GeSb2Se4 (R3m) by LDA => cell volume per atom 24.3 Å^3/atom
SrBaTe2 (R-3m) by PET-MAD-S 1.6 (machine-learned potential) => cell volume per atom 40.5 Å^3/atom
ZnPdLiNaO4 (P2/m) by MACE-MPA-0 (machine-learned potential) => cell volume per atom 10.8 Å^3/atom
Ti4SiC2S (Amm2) by r2SCAN => cell volume per atom 12.7 Å^3/atom
CdHgZn8Se6Te4 (C2) by PBEsol => cell volume per atom 25.6 Å^3/atom
Mn3Ga2Al (P2/m) by r2SCAN => cell volume per atom 13.5 Å^3/atom
Al3PdMg3Ge2 (P-62m) by WC => cell volume per atom 17.6 Å^3/atom
NiHf2GeSi (C2/m) by PBEsol => cell volume per atom 15.6 Å^3/atom
Pt5Ag4 (I4/mmm) by SevenNet-0 (machine-learned potential) => cell volume per atom 16.4 Å^3/atom
Li2Rb2SiO4 (P-1) by r2SCAN => cell volume per atom 14.2 Å^3/atom
Cs2PbCl6 (P-3m1) by r2SCAN => cell volume per atom 32.2 Å^3/atom [measured: Cs2PbCl6 (Fm-3m): volume = 31.57 Å³/atom (diffraction)]
In6P2As3Sb (P2/m) by PBEsol => cell volume per atom 22.7 Å^3/atom
Cd2MgSe2Te (P3m1) by r2SCAN => cell volume per atom 30.0 Å^3/atom
CeCu2Si2 (I4/mmm) by PET-OMat-S (machine-learned potential) => cell volume per atom 16.3 Å^3/atom [measured: volume = 16.59 Å³/atom (198 K, diffraction)]
GaIn2As3 (C222_1) by PBEsol => cell volume per atom 26.3 Å^3/atom
CsRbNbVN4 (F-43m) by r2SCAN => cell volume per atom 19.7 Å^3/atom